DFT results

Compound  Symmetry  System  Method  Remark  Result  expt.
orthorhombic NiLa4O8  Cmmm, #65  +1% uniaxial strain along [001], other dimensions held  HSEsol  -  calculated band gap Eg 2.02 eV  -
cubic Al4HfSc  F-43m, #216  -  r2SCAN  -  R(589 nm) 63.84 %; n(589 nm) 4.237; extinction coefficient at 589 nm 4.410; n(193 nm) 1.266; extinction coefficient at 193 nm 2.646  -
monoclinic NbLaCa2O6  P21/c, #14  +1% uniaxial strain along [001], other dimensions held  PBEsol  doubtful  hole eff. mass (directional harmonic avg.) 3.435 m0  -
orthorhombic VTiHf2O8  Pmm2, #25  at 1.5 GPa  SCAN  -  calculated band gap Eg 0.00 eV  -
foordite (tin niobate)  -  -2.4% uniaxial strain along [100]  r2SCAN  -  unit-cell parameter a 16.76 Å; b-axis lattice constant 4.934 Å; c 5.602 Å; density 5.742 g/cc; average nearest-neighbour interatomic distance 1.907 Å; d_min(O–first shell) 1.835 Å  SnNb2O6 (C2/c): a = 17.12 Å (film, 20 nm, X-ray diffraction, on the paper's own axes)
TiZr3Co4  Pmmm  -  PET-OMat-S (machine-learned potential)  -  ΔHf -0.31 eV atom⁻¹  -
RhSnTe  P21/c  +3% biaxial strain in the (010) plane, other dimensions held  MACE-MPA-0 (machine-learned potential)  -  energy relative to the unstrained structure 23.23 meV atom⁻¹; ⟨σ∥⟩ (tension positive) 4.999 GPa  -
gamma-Ta2Ba4O9  P63/m, #176  +1.2% uniaxial strain along [1-100]  r2SCAN  -  mean atomic volume 17.8 Å^3/atom  unstrained Ta2Ba4O9 (P63/m): volume = 17.83 Å³/atom (diffraction)
orthorhombic Pd2Cr  Fmmm, #69  -  SevenNet-0 (machine-learned potential)  -  mean atomic volume 14.1 Å^3/atom  -
Si3Ge7  I-4m2  -  r2SCAN  -  hole eff. mass (directional harmonic avg.) 0.126 m0  -
monoclinic Zn3MgSe4  Cm, #8  Cm order with 46% unlike pairs  HSE06  -  mean atomic volume 24.0 Å^3/atom  -
Ga4AlP5  I-4m2  at 6 GPa  HSE06  -  calculated band gap Eg 2.16 eV  -